When tetragonal ZnAl$_{2}$SiN$_{4}$ [I$\bar{4}$2m, No. 121] is calculated with HSE06, the computed band gap E$_{g}$ is 4.52 eV.
When greenockite (CdS) (ε_[1$\bar{1}$00] = -0.5%, uniaxial) is calculated with PBEsol, the computed band gap E$_{g}$ is 1.07 eV. In experiments on unstrained CdS (P63mc), the band gap is 2.42 eV (bulk).
We ran HSE06 on orthorhombic Ga$_{2}$B$_{3}$As$_{3}$Sb$_{2}$ [Imm2, No. 44] and found that its computed band gap E$_{g}$ is 0.00 eV.
We ran ωB97X on orthorhombic Al$_{3}$BP$_{3}$As [Pmm2, No. 25] (+1% (001) biaxial strain) and found that its computed band gap E$_{g}$ is 6.05 eV.
We ran r2SCAN on orthorhombic CsRb$_{3}$Sr$_{2}$Ca$_{2}$As$_{4}$ [Fmm2, No. 42] (P = 0.5 GPa) and found that its computed band gap E$_{g}$ is 1.59 eV.
When rhombohedral LaScO$_{3}$ [R$\bar{3}$, No. 148] (using the LaLuO$_{3}$ cell parameters) is calculated with B3PW91, the computed band gap E$_{g}$ is 5.76 eV. As measured, unstrained LaScO3 (Pnma) has a band gap of 6.0 eV (onset of optical conductivity).
When hexagonal AgTi$_{5}$ [P$\bar{6}$m2, No. 187] is calculated with WC, the computed band gap E$_{g}$ is 0.00 eV.
We ran HSE06 on rhombohedral Ca$_{2}$Ag$_{3}$Au [R$\bar{3}$m, No. 166] and found that its computed band gap E$_{g}$ is 0.00 eV.
When monoclinic InGaAlAs$_{3}$ [Cc, No. 9] is calculated with r²SCAN+D3(BJ)-ATM, the computed band gap E$_{g}$ is 1.20 eV.
We ran r2SCAN on trigonal Ga$_{2}$AlN$_{3}$ [P3m1, No. 156] (ε_[0001] = +1%, uniaxial) and found that its computed band gap E$_{g}$ is 2.70 eV. Experimentally, Ga2AlN3 (alloy, P63mc) has a band gap of 4.09 eV (film, photoluminescence peak).
When trigonal HfTa$_{3}$C$_{2}$N$_{2}$ [P3m1, No. 156] is calculated with HSE06, the computed band gap E$_{g}$ is 0.00 eV.
We ran M06-2X on triclinic Gd$_{3}$CuO$_{6}$ [P$\bar{1}$, No. 2] and found that its computed band gap E$_{g}$ is 5.05 eV.
When tetragonal MgGeSb$_{2}$ [I$\bar{4}$2d, No. 122] is calculated with HSE06, the computed band gap E$_{g}$ is 0.94 eV.
We ran HSE06 on tetragonal ordered Pd$_{4}$Te$_{0.5}$S$_{0.5}$ [P$\bar{4}$, No. 81] (-2.4% (001) biaxial strain, out-of-plane dimension fixed) and found that its computed band gap E$_{g}$ is 0.00 eV.
When TeO2 [Fdd2] (+2% uniaxial strain along [010]) is calculated with HSEsol, the computed band gap E$_{g}$ is 4.36 eV. Experimentally, unstrained TeO2 (α, P41212) has an optical gap of 3.75 eV.
We ran rMS-RPBEl on monoclinic In$_{3}$SbS$_{3}$ [Cm, No. 8] and found that its computed band gap E$_{g}$ is 0.16 eV.
When rhombohedral MgZrN$_{2}$ [R$\bar{3}$m, No. 166] is calculated with M06-SX, the computed band gap E$_{g}$ is 2.41 eV.
We ran LDA on monoclinic Li$_{2}$Ga$_{2}$Se$_{3}$Te [C2, No. 5] and found that its computed band gap E$_{g}$ is 1.97 eV.
When trigonal Ga$_{6}$P$_{2}$AsSb$_{3}$ [P3m1, No. 156] (ε_[0001] = +3.6%, uniaxial) is calculated with HSE06, the computed band gap E$_{g}$ is 0.00 eV.
When Sc3Al2N5 [C2/m] is calculated with r2SCAN, the computed band gap E$_{g}$ is 0.99 eV.
When cubic TaRuAs [F$\bar{4}$3m, No. 216] is calculated with HSE03, the computed band gap E$_{g}$ is 1.13 eV.
We ran PBEsol on orthorhombic Sc$_{4}$CSe$_{3}$ [Cmmm, No. 65] and found that its computed band gap E$_{g}$ is 0.00 eV.
We ran evGW0@r²SCAN on trigonal Ga$_{2}$BP$_{3}$ [P3m1, No. 156] (ε_[0001] = +2.4%, uniaxial) (remark: doubtful: the k-points may have missed a band edge, or a crossing of bands) and found that its computed band gap E$_{g}$ is 1.67 eV.
When rhombohedral Ga$_{3}$ScO$_{6}$ [R$\bar{3}$, No. 148] is calculated with mTASK, the computed band gap E$_{g}$ is 4.45 eV.